Compound  Symmetry  System  Method  Calculated energy gap [eV]  expt.
GeSc<sub>2</sub>Se<sub>2</sub>Te<sub>2</sub>  R-3m  pressure: 2 GPa  PBE+D3(BJ)  0.00  -
Hf<sub>3</sub>Si<sub>3</sub>N<sub>8</sub>  Imm2  -  DFT-HSE06  2.40  -
RuIr  P4/mmm  +2.25% biaxial strain parallel to (001)  DFT-PBE  0.00  -
Nb3V2N5  Amm2  +2% biaxial strain in the (100) plane, other dimensions held  DFT-PBE  0.00  -
Co<sub>2</sub>NiCu<sub>2</sub>  R3m  -0.5% biaxial strain parallel to (0001)  DFT-PBEsol  0.00  -
V<sub>2</sub>Co<sub>3</sub>Cu<sub>3</sub>  C2/m  uniaxial strain ∥ [001]: -4.5%  RPBE  0.00  -
LaBiAl<sub>2</sub>O<sub>6</sub>  P4<sub>2</sub>/mcm  -2% biaxial strain parallel to (001)  DFT-PBEsol  2.73  -
ordered GaTe<sub>0.25</sub>Se<sub>0.25</sub>S<sub>0.5</sub>  P3m1  -0.8% biaxial strain parallel to (0001)  HSE06@PBE  1.04  -
BaS<sub>2</sub>  C2/c  +2% biaxial strain parallel to (001)  WC  1.35  BaS2 (C2/c): optical gap = 2.7 eV (give or take 0.1, taken as an indirect gap, at room temperature, from a Tauc plot of transmittance, on a polycrystalline film)
HfSSe  P3m1  uniaxial strain ∥ [0001]: -4.5%  PBE+D3(BJ)  0.39  -
ordered In<sub>0.75</sub>Ga<sub>0.25</sub>Te  I422  -  DFT (LDA)  0.00  -
Li2TaNbO6  C2  +3.6% uniaxial strain along [010], other dimensions held  HSE06@PBE  5.70  -
ordered Hf<sub>0.25</sub>Ti<sub>0.75</sub>O<sub>2</sub>  Cm  -  DFT-HSE06  4.41  -
TaReS2Te2  P3m1  -0.75% biaxial strain in the (0001) plane  PBE+D3(BJ)  0.00  -
CdV<sub>2</sub>O<sub>6</sub>  Fm-3m  pressure: 20 GPa  HSEsol  0.99  -
ordered Ge<sub>0.5</sub>Si<sub>0.5</sub>O<sub>2</sub>  Ima2  -  DFT-PBE  3.93  -
ScGaAlN3  I4mm  -  GW (G₀W₀@PBE)  1.94  -
NaPSe<sub>2</sub>  C2/m  -  HSE06@PBE  1.15  -
orthorhombic MgSiN<sub>2</sub>  -  under +3.6% shear between [001] and [010]  DFT-PBEsol  3.96  unstrained MgSiN2 (Pna21): band gap = 5.6 eV (X-ray emission and absorption)
HfSn<sub>2</sub>N<sub>4</sub>  Pm  in the unit cell of GeSn<sub>2</sub>N<sub>4</sub>  HSE06@PBE  2.02  -
ZrSe<sub>2</sub>  I-42d  -  HSE06@PBE  2.75  ZrSe2 (P-3m1): band gap = 1.18 eV
InGaSe2  P-6m2  -  DFT-HSE06  1.25  -
ordered In<sub>0.5</sub>Ga<sub>0.5</sub>Se<sub>0.5</sub>Te<sub>0.5</sub>  P-3m1  -1% biaxial strain parallel to (0001)  DFT (LDA)  0.00  -
GeTiO4  P63mc  -  HSEsol  6.07  -